Calculated properties

Sc2Te3 in R-3c, (0001) surface, 9.9 Å film by HISS -> calculated electronic band gap 1.55 eV
SrLaAuSTe₂ (010) in Cmcm, d_slab = 14.4 Å by TM -> calculated electronic band gap 0.83 eV
Rh₄Pd₃PtO₈ in R3̄m by GGA-PBEsol -> calculated electronic band gap 0.00 eV
Sc₈CdAg₃ in C2/m by r²SCAN-L -> calculated electronic band gap 0.00 eV
W4Mo2C3 in Cm, (010) surface, 18.0 Å film by HSE -> calculated electronic band gap 0.00 eV
YTaN₂O in Pmc2₁ by mBEEF -> calculated electronic band gap 1.74 eV; vs measured: YTaN2O (alloy, Pnma): band gap = 2.1 eV (diffuse reflectance)
HfIrIn in P-62m, (10-10) surface, 15.5 Å film by r²SCAN+SOC -> calculated electronic band gap 0.00 eV
Cs₂BeO₂ in C2/m by HSEsol -> calculated electronic band gap 3.65 eV
Pd₆SnTe₂ (101̄0) in P6̄2m, d_slab = 6.4 Å by HSE -> calculated electronic band gap 0.00 eV
BaAlSnH in P3m1 by vdW-DF-cx -> calculated electronic band gap 0.68 eV
magnesium ditelluride (010) in Pnnm, d_slab = 14.1 Å by HISS+SOC -> calculated electronic band gap 1.68 eV
InGaAs₂ (112̄0) in R3̄m, d_slab = 5.8 Å by r²SCAN -> calculated electronic band gap 0.00 eV; vs measured: Ga0.5In0.5As (alloy): band gap = 0.8 eV (polycrystal, 100 K, direct, n = 5e16 to 2.5e18 cm-3, photoconductivity)
PtSiS, thin (100)-oriented layer, t ≈ 9 Å, outermost S atoms replaced with Se by HSE -> calculated electronic band gap 0.68 eV
Ta₂Pd₃ (110) in I4/mmm, d_slab = 6.0 Å by HSE -> calculated electronic band gap 0.00 eV
TlAsTe₂ (112̄0) in R3m, d_slab = 6.2 Å by HSE03 -> calculated electronic band gap 0.97 eV; vs measured: bulk TlAsTe2 (amorphous): optical gap = 0.62 eV (300 K)
InBSb₂ in P3m1 by GGA-PBEsol -> calculated electronic band gap 0.00 eV
Au₅Ag₂ (001) in C2/c, d_slab = 7.5 Å by r²SCAN -> calculated electronic band gap 0.00 eV
Fe₃PtNi₃ (100) in I4mm, d_slab = 5.1 Å by HSE -> calculated electronic band gap 0.00 eV
CsIF6 in R-3, (11-20) surface, 4.1 Å film by r²SCAN+SOC -> calculated electronic band gap 3.90 eV
PbZnTe₂ in R3m, isolated sheet, layer count 3 by r²SCAN+D3(BJ) -> calculated electronic band gap 1.08 eV
CdCo₂F₆ (101̄0) in P3̄1m, d_slab = 13.4 Å by r²SCAN+rVV10 (remark: doubtful: the run may have ended in a false, metastable or unconverged electronic or spin state) -> calculated electronic band gap 1.44 eV
MgVO₃ in Cmcm by N12-SX -> calculated electronic band gap 3.91 eV
ZrTi₃Pd₄In₂Sb₂ in C2 by HSE -> calculated electronic band gap 0.70 eV
SrCaGe₄O₁₀ in P1 by WC -> calculated electronic band gap 2.53 eV
In2Sb3GaTe9 in Cm by r²SCAN+D3(BJ) -> calculated electronic band gap 0.00 eV
U2CrN3 in Immm, (010) surface, 3.7 Å film by DFT-LDA -> calculated electronic band gap 0.00 eV
Mg₃PtPd (001) in Cmcm, d_slab = 9.1 Å by HSE -> calculated electronic band gap 0.00 eV
NaIO3 in Pnma by DFT-LDA -> calculated electronic band gap 3.66 eV
MnPdS₂ (101̄0) in R3̄m, d_slab = 5.4 Å by HSE -> calculated electronic band gap 0.00 eV
MgHgGePbP₄ in I4̄ by HSE -> calculated electronic band gap 0.91 eV
IrSiTe in P21/c, (001) surface, 11.6 Å film by HSE -> calculated electronic band gap 0.00 eV
MgIr2Zn6, (11-20) film, about 7 Å thick ({10-10} on the underlying hexagonal axes) by HISS+SOC -> calculated electronic band gap 0.00 eV